DFT results

Q: What does DFT-LDA give for WSe2 (P42/mnm)?
A: The theoretical band gap E_g is 0.00 eV.
Experiment gives WSe2 (phase not stated) a band gap of 1.2 eV (layer-type structure).

Task: estimate the GW (G₀W₀@PBE) result for Al1 Ga3 N4 (P-43m).
Answer: theoretical band gap E_g 3.86 eV
When Al0.25Ga0.75N (alloy) is measured, the optical gap is 4.2 eV (film, nanostructure, 10 K, approximate absorption edge, waveguide layer in GaN quantum dot heterostructure, photoluminescence excitation).

Task: estimate the revPBE result for Al1 N1.
Answer: theoretical band gap E_g 4.21 eV
As measured, Al1 N1 (P63mc) has a band gap of 6.3 eV (direct).

Q: What does hybrid DFT (HSE06) give for Cu2 H1 P1 (P-6m2) (at p = 6 GPa)?
A: The theoretical band gap E_g is 0.00 eV.

Task: estimate the DFT (PBEsol) result for a sheet of PbIn2Te4 (on the lattice of PbBi2Te4).
Answer: theoretical band gap E_g 0.00 eV

Task: estimate the HSEsol result for Zn6S3SeTe2 (P3m1).
Answer: theoretical band gap E_g 1.34 eV

Task: estimate the DFT (r2SCAN) result for F6 Pt1 Zn1 (R-3) ([11-20] axis strained by +1%, remaining dimensions unchanged) (remark: doubtful: the differences between the cells may be largely numerical noise or rounding).
Answer: theoretical band gap E_g 2.66 eV

Q: What does SCAN give for tetradymite-type Bi₂SeTe₂ (R-3m)?
A: The theoretical band gap E_g is 0.16 eV.
Experiment gives it a band gap of 0.3 eV (kawazulite, rhombohedral tetradymite-type, single crystal, 295 K, infrared reflectance with Kramers-Kronig analysis).

Q: What does r2SCAN+rVV10 give for Mo2SeTe3 (P3m1)?
A: The theoretical band gap E_g is 0.66 eV.

Task: estimate the DFT (PBEsol) result for C1 N5 Ti6 (P2/m) (+1.6% (001) biaxial strain).
Answer: theoretical band gap E_g 0.00 eV

Q: What does r2SCAN+rVV10 give for BiMnS3 (C2/m) (+1.5% biaxial strain in the (010) plane)?
A: The theoretical band gap E_g is 0.49 eV.

Task: estimate the DFT (PBEsol) result for Nb1 O8 Ta2 V1 (Pmmm).
Answer: theoretical band gap E_g 0.00 eV

Q: What does B3LYP give for O5 Ta1 V1 (I4mm) (at the lattice parameters of TaNbO₅)?
A: The theoretical band gap E_g is 1.52 eV.

Task: estimate the DFT (PBEsol) result for Ge3 Si1 (P-4m2).
Answer: theoretical band gap E_g 0.22 eV

Task: estimate the DFT (r2SCAN) result for Sn2ZrSiGe4 (Pm) (remark: doubtful: the gap is so narrow that the bands may be crossed or inverted).
Answer: theoretical band gap E_g 0.05 eV

Task: estimate the DFT-LDA result for O8 Ti3 Zr1 (Cmmm) (applied [100]–[010] shear of +1.5%).
Answer: theoretical band gap E_g 1.95 eV

Q: What does DFT (PBEsol) give for Fe4 Hf1 Ta1 (P6₃mc) (+1.5% (0001) biaxial strain)?
A: The theoretical band gap E_g is 0.00 eV.

Q: What does DFT (PBEsol) give for Pb3CdTe4 (I4/mmm)?
A: The theoretical band gap E_g is 0.00 eV.

Task: estimate the HSE06@PBE result for Al2 Se1 Te1 (P3m1).
Answer: theoretical band gap E_g 1.64 eV

Task: estimate the revTPSS result for Nb1 O8 Rb3 (I-42m).
Answer: theoretical band gap E_g 2.91 eV

Task: estimate the DFT (PBEsol) result for Ag1 Co1 F6 K2 (Fm-3m).
Answer: theoretical band gap E_g 0.00 eV

Q: What does DFT-LDA give for K1 Nb1 O6 Sr1 Zr1 (F-43m)?
A: The theoretical band gap E_g is 2.26 eV.

Task: estimate the DFT (PBE) result for a freestanding sheet of Ge5 Pb3 S3 Se5 (at the lattice parameters of Sn₃Ge₅S₃Se₅).
Answer: theoretical band gap E_g 0.64 eV

Task: estimate the PBE0@PBE result for melilite-type Ba₂MgGe₂O₇.
Answer: theoretical band gap E_g 6.27 eV

Task: estimate the DFT-LDA result for Cd2ZnS2Se (P3m1).
Answer: theoretical band gap E_g 0.46 eV

Task: estimate the DFT (PBEsol) result for a freestanding sheet of Hf1 S4 V1 (uniaxial strain of +1.6% in the sheet plane, transverse to the shortest primitive vector).
Answer: theoretical band gap E_g 0.00 eV

Task: estimate the rSCAN result for LuNi2B2C (I4/mmm).
Answer: theoretical band gap E_g 0.00 eV
Experiment gives it a band gap of 0 eV (a metal, no gap).

Task: estimate the WC result for Nb1 O6 Sc1 Sr2 (I4/m) (under uniaxial strain of -1.5% in the [100] direction).
Answer: theoretical band gap E_g 2.95 eV

Task: estimate the HSE06@PBE result for S1 Zn1 (P6₃/mmc) (starting from the P63/mmc structure).
Answer: theoretical band gap E_g 2.59 eV
When S1 Zn1 (β, F-43m) is measured, the band gap is 3.6 eV (0 K).

Task: estimate the PBE0@PBE result for As3 Ga4 P1 (Pmm2).
Answer: theoretical band gap E_g 2.26 eV
Experiment gives As3 Ga4 P1 (alloy, F-43m) a band gap of 1.72 eV (film, photoluminescence).

Q: What does r2SCAN+rVV10 give for Pt1 S1 Se1 (C2/m)?
A: The theoretical band gap E_g is 0.00 eV.

Q: What does PBE0+D3(BJ) give for CaSrHf2O6 (Pmm2)?
A: The theoretical band gap E_g is 6.08 eV.